{"formula": "RbLuAsI", "sg": "R3m, #160", "case": "P = 4 GPa", "xc": "SCAN", "cell volume per atom [Å3/atom]": 30.4}
{"formula": "WMo₂ReS₈", "sg": "Pmm2, #25", "xc": "r2SCAN+D3(BJ)", "cell volume per atom [Å3/atom]": 17.9}
{"formula": "GeSi5", "sg": "I-4m2", "case": "at 1 GPa", "xc": "DFT (PBEsol)", "cell volume per atom [Å3/atom]": 20.2}
{"formula": "PtNi₃Al₄", "sg": "R3, #146", "case": "under uniaxial strain of +1% in the [0001] direction", "xc": "PET-OMAD-S (machine-learned potential)", "cell volume per atom [Å3/atom]": 12.7}
{"formula": "ordered In₀.₅Ga₀.₅As₀.₅Sb₀.₅", "sg": "P3m1, #156", "case": "under biaxial strain of -0.5% in the (0001) plane", "xc": "PET-MAD-S 1.6 (machine-learned potential)", "cell volume per atom [Å3/atom]": 28.6}
{"formula": "stannic sulfide (SnS₂)", "sg": "Fd3̄m, #227", "xc": "PBE+D3(BJ)", "cell volume per atom [Å3/atom]": 23.3}
{"formula": "PdNi₂", "sg": "C2/c, #15", "case": "under biaxial strain of -0.8% in the (010) plane", "xc": "EAM (force field)", "cell volume per atom [Å3/atom]": 12.3}
{"formula": "Hf2N", "sg": "P42/mnm", "xc": "DFT (PBE)", "cell volume per atom [Å3/atom]": 15.5}
{"formula": "NbWCN", "sg": "Pmm2, #25", "case": "under biaxial strain of -4.5% in the (010) plane", "xc": "DFT (PBEsol)", "cell volume per atom [Å3/atom]": 9.9}
{"formula": "HgPbSe₂", "sg": "P4mm, #99", "case": "P = 2 GPa", "xc": "vdW-DF-cx", "cell volume per atom [Å3/atom]": 26.5}
{"formula": "MnFePtNi₅", "sg": "Amm2, #38", "xc": "PET-OMat-S (machine-learned potential)", "cell volume per atom [Å3/atom]": 11.9}
{"formula": "cubic perovskite calcium titanium trioxide", "case": "P = 8 GPa", "xc": "DFT-LDA", "cell volume per atom [Å3/atom]": 10.7, "experiment": "CaTiO3 (Pnma) at ambient pressure: volume = 11.17 Å³/atom (diffraction)"}
{"formula": "HfTi₂O₆", "sg": "C222, #21", "xc": "DFT (PBEsol)", "cell volume per atom [Å3/atom]": 20.9}
{"formula": "vanadium(IV) oxide (VO₂)", "sg": "I4₁/amd, #141", "xc": "DFT (PBE)", "cell volume per atom [Å3/atom]": 11.0, "experiment": "VO2 (P21/c): volume = 9.84 Å³/atom (diffraction)"}
{"formula": "MnGaSe₂Br", "sg": "P2/m, #10", "xc": "PET-OMat-S (machine-learned potential)", "remark": "not the ground state", "cell volume per atom [Å3/atom]": 25.6}
{"formula": "potassium nitrite (KNO₂)", "sg": "Imm2, #44", "xc": "PBEsol+D3", "cell volume per atom [Å3/atom]": 17.9, "experiment": "KNO2 (Cm): volume = 18.41 Å³/atom (diffraction)"}